Simulation summary

r2SCAN+U run on Cu16In7ZrO32 (space group C2) (remark: the magnetic order is undecided) finished: site magnetic moment (max.) = 0.62 Bohr magnetons, Js = 0.18 T, magnitude of the spin polarisation P at the Fermi energy = 100 %, energy gain of the FM state over the most stable alternative spin configuration = 0.0 meV per magnetic atom
r2SCAN run on orthorhombic TiFeP (space group Pnma, #62) finished: site magnetic moment (max.) = 2.06 Bohr magnetons, Js = 0.00 T, magnitude of the spin polarisation P at the Fermi energy = 0.00 %, energy gain of the FM state over the most stable alternative spin configuration = -53 meV per magnetic atom
r2SCAN run on cubic V2WCr (space group Fm-3m, #225) finished: site magnetic moment (max.) = 1.61 Bohr magnetons, Js = 0.00 T, magnitude of the spin polarisation P at the Fermi energy = 0.00 %
r2SCAN run on cubic Ba6NpO8 (space group Fm-3m, #225) (remark: the magnetic order is undecided) finished: site magnetic moment (max.) = 2.58 Bohr magnetons, Js = 0.00 T
r2SCAN run on triclinic Y36W5SbO72 (space group P-1, #2) (remark: the magnetic order is undecided) finished: site magnetic moment (max.) = 0.05 Bohr magnetons, Js = 0.01 T, magnitude of the spin polarisation P at the Fermi energy = 65 %
r2SCAN run on MoSi2-type FeAl2 (space group I4/mmm, #139) finished: site magnetic moment (max.) = 0.90 Bohr magnetons, Js = 0.00 T, magnitude of the spin polarisation P at the Fermi energy = 0.00 %, energy gain of the FM state over the most stable alternative spin configuration = -18 meV per magnetic atom
r2SCAN run on tetragonal Mn6FeSnN2 (space group P4/mmm, #123) finished: site magnetic moment (max.) = 3.17 Bohr magnetons, Js = 1.56 T, magnitude of the spin polarisation P at the Fermi energy = 6 %, energy gain of the FM state over the most stable alternative spin configuration = -28 meV per magnetic atom
r2SCAN run on rhombohedral Y2Ni7 (space group R-3m, #166) (remark: the magnetic order is undecided) finished: site magnetic moment (max.) = 0.48 Bohr magnetons, Js = 0.16 T, magnitude of the spin polarisation P at the Fermi energy = 41 %, energy gain of the FM state over the most stable alternative spin configuration = 2 meV per magnetic atom [expt.: ordered moment 0.06 μB (polycrystal, for Ni, 4 K, SQUID magnetisation at 50 kOe), net moment 0.0622 μB/atom]
r2SCAN run on tetragonal MnGaSn (space group P4/nmm, #129) finished: site magnetic moment (max.) = 3.63 Bohr magnetons, Js = 0.00 T, magnitude of the spin polarisation P at the Fermi energy = 0.00 %, energy gain of the FM state over the most stable alternative spin configuration = -8 meV per magnetic atom
r2SCAN run on TaIr2Zn (space group I4/mmm) finished: site magnetic moment (max.) = 0.46 Bohr magnetons, Js = 0.00 T, magnitude of the spin polarisation P at the Fermi energy = 0.00 %
r2SCAN run on cubic In3VO6 (space group Ia-3, #206) finished: site magnetic moment (max.) = 1.55 Bohr magnetons, Js = 0.00 T
r2SCAN+rVV10 run on triclinic Ca16Mg7TiBi16 (space group P1, #1) (remark: the magnetic order is undecided) finished: site magnetic moment (max.) = 1.47 Bohr magnetons, Js = 0.02 T, energy gain of the FM state over the most stable alternative spin configuration = 0.0 meV per magnetic atom
r2SCANh run on orthorhombic perovskite scandium chromite finished: site magnetic moment (max.) = 2.37 Bohr magnetons, Js = 0.00 T, energy gain of the FM state over the most stable alternative spin configuration = -17 meV per magnetic atom [expt.: ordered moment 2.7 μB (for Cr, at 1.5 K, by neutron diffraction, on a powder)]
r2SCAN run on tetragonal TiNi2Rh (space group P4/mmm, #123) finished: site magnetic moment (max.) = 0.42 Bohr magnetons, Js = 0.17 T, magnitude of the spin polarisation P at the Fermi energy = 58 %, energy gain of the FM state over the most stable alternative spin configuration = 23 meV per magnetic atom
r2SCAN+U run on monoclinic Ni4TiGeO8 (space group Cm, #8) finished: site magnetic moment (max.) = 1.65 Bohr magnetons, Js = 0.32 T, energy gain of the FM state over the most stable alternative spin configuration = -17 meV per magnetic atom
r2SCAN+rVV10 run on monoclinic Pb2CoWO6 (lead cobalt tungstate) (space group C2/m, #12) finished: site magnetic moment (max.) = 2.58 Bohr magnetons, Js = 0.00 T, energy gain of the FM state over the most stable alternative spin configuration = -15 meV per magnetic atom